Simulation summary

[DFT (PBEsol)] Fe5Co2MnNi2 (space group P4/mmm), -2% uniaxial strain along [100]: net magnetic moment = 1.88 μB/atom
[DFT (r2SCAN)] SrTl (space group Pm3̄m) (remark: doubtful): volume = 33.7 Å³/atom; vs expt.: volume 32.92 Å³/atom (diffraction)
[SevenNet-0 (machine-learned potential)] NaTiO₂ (space group R3m): formation energy = -2.46 eV/atom
[DFT (r2SCAN)] HgFe₂S₄ (space group Fd3̄m): net magnetic moment = 0.29 μB/atom